Computed values

Within DFT (r2SCAN), tetragonal intermetallic CaAg2Ga2 in #139 (remark: metallic, and in good metals electrons carry most of the heat) is found to have a Pugh ratio (K/G) of 3.69, a longitudinal sound velocity of 3.78 km/s, a shear wave velocity of 1.69 km/s, a mean sound speed of 1.90 km/s, a θ_Debye of 207 K and a lower limit of lattice thermal conductivity of 0.53 W m-1 K-1.

triclinic C12H10O16Tb2 in #2 was studied in r2SCAN+rVV10, where its Pugh ratio (K/G) equals 2.09, its longitudinal sound velocity equals 5.09 km/s, its shear wave velocity equals 2.75 km/s, its mean sound speed equals 3.07 km/s, its θ_Debye equals 426 K and its lower limit of lattice thermal conductivity equals 1.3 W m-1 K-1.

stannite-type CuZn2GaS4 was studied in DFT (r2SCAN), where its Pugh ratio (K/G) equals 2.19, its longitudinal sound velocity equals 5.55 km/s, its shear wave velocity equals 2.96 km/s, its mean sound speed equals 3.30 km/s, its θ_Debye equals 368 K and its lower limit of lattice thermal conductivity equals 0.89 W m-1 K-1.

Within DFT (r2SCAN), Hf6Al7 in R-3m (remark: metallic, and in good metals electrons carry most of the heat) is found to have a Pugh ratio (K/G) of 1.28, a longitudinal sound velocity of 5.36 km/s, a shear wave velocity of 3.31 km/s, a mean sound speed of 3.65 km/s, a θ_Debye of 414 K and a lower limit of lattice thermal conductivity of 0.97 W m-1 K-1.

beryl (Be3Al2Si6O18) was studied in DFT (r2SCAN), where its Pugh ratio (K/G) equals 2.35, its longitudinal sound velocity equals 10.5 km/s, its shear wave velocity equals 5.48 km/s, its mean sound speed equals 6.13 km/s, its θ_Debye equals 804 K and its lower limit of lattice thermal conductivity equals 2.3 W m-1 K-1. Experimentally, Be3Al2Si6O18 (P6/mcc) has a longitudinal speed of sound of 10.308 km/s (beryl, single crystal, 298 K, sample of density 2.698 g/cm3, Hill average from single-crystal elastic constants, ultrasonic pulse), a transverse speed of sound of 5.417 km/s (beryl, single crystal, 298 K, sample of density 2.698 g/cm3, Hill average from single-crystal elastic constants, ultrasonic pulse), a mean speed of sound of 6.043 km/s (measured elastic constants) and a Debye temperature of 799 K (from elastic constants, measured elastic constants).

ZrMn2P2 in I4/mmm was studied in DFT (r2SCAN) (remark: metallic, and in good metals electrons carry most of the heat), where its Pugh ratio (K/G) equals 1.67, its longitudinal sound velocity equals 6.16 km/s, its shear wave velocity equals 3.56 km/s, its mean sound speed equals 3.95 km/s, its θ_Debye equals 492 K and its lower limit of lattice thermal conductivity equals 1.3 W m-1 K-1.

Within DFT (r2SCAN), NbWAl6 in P4/mmm (remark: metallic, and in good metals electrons carry most of the heat) is found to have a Pugh ratio (K/G) of 1.48, a longitudinal sound velocity of 6.85 km/s, a shear wave velocity of 4.08 km/s, a mean sound speed of 4.52 km/s, a θ_Debye of 541 K and a lower limit of lattice thermal conductivity of 1.4 W m-1 K-1.

Y2PtIn in P4/mmm was studied in DFT (r2SCAN) (remark: metallic, and in good metals electrons carry most of the heat), where its Pugh ratio (K/G) equals 2.55, its longitudinal sound velocity equals 3.79 km/s, its shear wave velocity equals 1.92 km/s, its mean sound speed equals 2.16 km/s, its θ_Debye equals 222 K and its lower limit of lattice thermal conductivity equals 0.51 W m-1 K-1.

tetragonal lanthanum tetraboride (LaB4) in #127 was studied in DFT (r2SCAN) (remark: metallic, and in good metals electrons carry most of the heat), where its Pugh ratio (K/G) equals 1.08, its longitudinal sound velocity equals 8.48 km/s, its shear wave velocity equals 5.46 km/s, its mean sound speed equals 6.00 km/s, its θ_Debye equals 797 K and its lower limit of lattice thermal conductivity equals 2.2 W m-1 K-1.

Within DFT (r2SCAN), monoclinic intermetallic Hf3Zr2In2 in #12 (remark: metallic, and in good metals electrons carry most of the heat) is found to have a Pugh ratio (K/G) of 1.96, a longitudinal sound velocity of 4.16 km/s, a shear wave velocity of 2.29 km/s, a mean sound speed of 2.55 km/s, a θ_Debye of 271 K and a lower limit of lattice thermal conductivity of 0.62 W m-1 K-1.

rhombohedral Sr2RhNbO6 (strontium rhodium niobium oxide) in #148 was studied in DFT (r2SCAN), where its Pugh ratio (K/G) equals 3.46, its longitudinal sound velocity equals 6.42 km/s, its shear wave velocity equals 2.93 km/s, its mean sound speed equals 3.30 km/s, its θ_Debye equals 424 K and its lower limit of lattice thermal conductivity equals 1.3 W m-1 K-1.

Within r2SCAN+rVV10, Y2TeS2 in P-3m1 is found to have a Pugh ratio (K/G) of 2.56, a longitudinal sound velocity of 4.69 km/s, a shear wave velocity of 2.38 km/s, a mean sound speed of 2.67 km/s, a θ_Debye of 267 K and a lower limit of lattice thermal conductivity of 0.59 W m-1 K-1.

rhombohedral ScHf3Zr3N8 (scandium hafnium zirconium nitride) in #166 was studied in DFT (r2SCAN) (remark: metallic, and in good metals electrons carry most of the heat), where its Pugh ratio (K/G) equals 1.39, its longitudinal sound velocity equals 7.43 km/s, its shear wave velocity equals 4.51 km/s, its mean sound speed equals 4.98 km/s, its θ_Debye equals 643 K and its lower limit of lattice thermal conductivity equals 1.7 W m-1 K-1.

Within r2SCAN+rVV10, cubic MnSb3 (manganese antimonide) in #204 (remark: metallic, and in good metals electrons carry most of the heat) is found to have a Pugh ratio (K/G) of 1.37, a longitudinal sound velocity of 3.58 km/s, a shear wave velocity of 2.18 km/s, a mean sound speed of 2.41 km/s, a θ_Debye of 238 K and a lower limit of lattice thermal conductivity of 0.49 W m-1 K-1.

tetragonal Ti2FeGe2 (titanium iron germanide) in #127 was studied in DFT (r2SCAN) (remark: metallic, and in good metals electrons carry most of the heat), where its Pugh ratio (K/G) equals 1.60, its longitudinal sound velocity equals 6.27 km/s, its shear wave velocity equals 3.67 km/s, its mean sound speed equals 4.06 km/s, its θ_Debye equals 490 K and its lower limit of lattice thermal conductivity equals 1.2 W m-1 K-1.

Mg3Zn4Ga4 in Immm was studied in DFT (r2SCAN) (remark: metallic, and in good metals electrons carry most of the heat), where its Pugh ratio (K/G) equals 2.85, its longitudinal sound velocity equals 4.14 km/s, its shear wave velocity equals 2.02 km/s, its mean sound speed equals 2.27 km/s, its θ_Debye equals 262 K and its lower limit of lattice thermal conductivity equals 0.68 W m-1 K-1.